Calculated properties

Calculations on ordered ZnS0.6Se0.4 (space group R3m) (+4.5% shear deformation between [0001] and [1-100]) with optB88-vdW yield a hole effective mass m_h* harmonically averaged over directions of 0.346 mₑ, a strain energy per atom of 3.045 meV/atom and a τ of 1.024 GPa.
Calculations on niggliite (SnPt) (under uniaxial strain of -2% in the [11-20] direction) with DFT (PBEsol) yield a cell volume per atom of 19.9 Å^3/atom. In the lab, unstrained SnPt (P63/mmc) shows a volume of 19.91 Å³/atom (diffraction).